Within PBEsol+DMFT, Mg2MnN3 (P-1) is found to have a largest paramagnetic-state d-shell local moment at long times of 0.789 μB, a largest instantaneous d-shell magnetic moment of 1.952 μB and an effective mass enhancement of 2.092.
BiNbO<sub>4</sub> (P2/c, monoclinic) was studied in SevenNet-0 (machine-learned potential), where its enthalpy of formation equals -2.10 eV per atom.
Within BEEF-vdW, CuEu<sub>4</sub>PdZn<sub>2</sub> (P-6m2, hexagonal) is found to have an enthalpy of formation of -0.34 eV per atom.
N<sub>4</sub>WZr<sub>4</sub> (I4/m, tetragonal) was studied in PET-OMAD-S (machine-learned potential), where its enthalpy of formation equals -1.58 eV per atom.
Mn<sub>3</sub>Sb (Cmcm, orthorhombic) was studied in r2SCAN, where its net spin moment equals 2.94 μB/atom.
Within PBEsol, HfO<sub>9</sub>Sc<sub>2</sub>Sr<sub>3</sub> (P-3m1, trigonal) is found to have a N(E) within ~0.4 eV of E<sub>F</sub> of 0.721 states/eV per atom.
Li<sub>3</sub>SSe<sub>3</sub>Ta (R3m, rhombohedral) was studied in PBEsol, where its C33 equals 14.97 GPa, its C44 equals 10.24 GPa, its Poisson's ratio (Voigt–Reuss–Hill average) equals 0.270, its polycrystalline longitudinal sound velocity equals 2.323 km/s, its aggregate shear-wave velocity V<sub>S</sub> equals 1.304 km/s and its θ<sub>D</sub> from the mean sound velocity equals 140.3 K.
Ac<sub>2</sub>KOsSe<sub>6</sub> (Fm-3m, cubic) was studied in WC, where its net spin moment equals 0.11 μB/atom.
Fe<sub>5</sub>Ga<sub>7</sub> (I4mm, tetragonal) (on the lattice of Fe5Sn7) was studied in r2SCAN, where its net spin moment equals 1.09 μB/atom.
Within MGGAC, Cd<sub>3</sub>CrTe<sub>4</sub> (P-43m, cubic) is found to have a calculated electronic band gap of 0.00 eV.
MnNiPtSn (F-43m, cubic) (at 4 GPa) was studied in WC, where its N(E) within ~0.2 eV of E<sub>F</sub> equals 0.593 states/eV per atom, its avg. Fermi velocity v<sub>F</sub> equals 4.999 10⁵ m/s, its degree of spin polarisation around E<sub>F</sub> equals -26.55 % and its maximum local spin moment equals 3.588 μB.
AcBiCd<sub>2</sub>O<sub>6</sub> (R3, rhombohedral) (R3 order with 71% unlike pairs) was studied in MACE-MPA-0 (machine-learned potential), where its volume per atom equals 15.9 Å³ per atom.
Within GW (G0W0 from HSE06), AlGa<sub>3</sub>N<sub>3</sub>P (R3m, rhombohedral) (-0.5% biaxial strain in the (0001) plane) is found to have a calculated lowest direct band-gap energy E<sub>dir</sub> of 1.276 eV.
SnTe<sub>3</sub> (Pmmn, orthorhombic) was studied in r2SCAN+rVV10, where its calculated electronic band gap equals 0.00 eV.
AsCo<sub>2</sub>MgP (Fmm2, orthorhombic) (Fmm2 order) was studied in HSE06 (remark: doubtful: it includes the strain energy of another functional's geometry), where its E − E(I4mm ordering) equals -105.6 meV/atom.
Nb5Te4 (I4/m) (+1% uniaxial strain along [001]) was studied in MS-B86bl, where its calculated electronic band gap equals 0.00 eV.
AsRuS (P2<sub>1</sub>, monoclinic) (on the lattice of RuAsSe) was studied in r2SCAN (remark: doubtful), where its harmonic mean of the directional hole effective masses equals 1.786 mₑ.
Within LDA, InNi<sub>2</sub>PdSb (P3m1, trigonal) is found to have a N(E) within ~0.2 eV of E<sub>F</sub> of 0.510 states/eV per atom.
B3N2As (R32) (-1.5% biaxial strain in the (0001) plane) was studied in r2SCAN+rVV10, where its volume per atom equals 13.0 Å³ per atom.
Within r2SCAN, RhPb2 (Fddd) is found to have a N(E) within ~0.4 eV of E<sub>F</sub> of 0.563 states/eV per atom.
AgBa<sub>4</sub>CuO<sub>8</sub> (Cmmm, orthorhombic) was studied in PBEsol, where its volume per atom equals 15.1 Å³ per atom.
Zr5CdPb3 (P63/mcm) (+1% biaxial strain in the (0001) plane, other dimensions held) was studied in r2SCAN, where its N(E) within ~0.4 eV of E<sub>F</sub> equals 0.739 states/eV per atom, its strain energy equals 3.515 meV/atom and its average in-plane normal stress (+ tensile, − compressive) equals 2.524 GPa.
PbS<sub>2</sub>Sn (P4/mmm, tetragonal) was studied in LDA, where its volume per atom equals 24.2 Å³ per atom.
AcClFeO<sub>6</sub> (P312, trigonal) was studied in SevenNet-0 (machine-learned potential) (remark: without LO-TO splitting), where its maximum zone-center phonon frequency (no LO-TO splitting) equals 613 cm-1.
BaBiCuS<sub>3</sub> (P2<sub>1</sub>/m, monoclinic) was studied in MACE-MPA-0 (machine-learned potential), where its lowest optical-branch frequency at the BZ center (negative for an imaginary mode) equals 41.56 cm-1.
Within r2SCAN, CdY<sub>2</sub>Zn<sub>2</sub> (P4/mbm, tetragonal) (on the lattice of Y2Zn2In) is found to have a calculated electronic band gap of 0.00 eV.
Within PET-OMat-S (machine-learned potential), Al<sub>3</sub>As<sub>2</sub>Ga<sub>3</sub>Sb<sub>4</sub> (P3m1, trigonal) is found to have a C44 of 27.18 GPa, a Poisson's ratio (Voigt–Reuss–Hill average) of 0.249, an empirically predicted hardness H<sub>V</sub> of 4.595 GPa, a polycrystalline longitudinal sound velocity of 4.455 km/s, an aggregate shear-wave velocity V<sub>S</sub> of 2.575 km/s and a θ<sub>D</sub> from the mean sound velocity of 280.4 K.
BaNiBr6 (R-3m) was studied in PET-OMAD-S (machine-learned potential), where its C44 equals 15.65 GPa, its Poisson's ratio (Voigt–Reuss–Hill average) equals 0.308, its polycrystalline longitudinal sound velocity equals 2.818 km/s, its aggregate shear-wave velocity V<sub>S</sub> equals 1.483 km/s and its θ<sub>D</sub> from the mean sound velocity equals 163.8 K.
FeO<sub>6</sub>Sr<sub>2</sub>Y (Fm-3m, cubic) was studied in MACE-MPA-0+D3(BJ) (machine-learned potential), where its volume per atom equals 13.3 Å³ per atom.
rock-salt InP (Fm-3m, cubic) was studied in r2SCAN, where its volume per atom equals 20.8 Å³ per atom. In experiments on InP (F-43m), the volume is 25.03 Å³/atom (diffraction).
Within PBEsol, HgSe<sub>5</sub>Sn<sub>2</sub>Zn<sub>2</sub> (R3m, rhombohedral) is found to have an enthalpy of formation of -0.35 eV per atom.
Within r2SCAN, VW2 (P21/m) is found to have a N(E) within ~0.2 eV of E<sub>F</sub> of 0.584 states/eV per atom.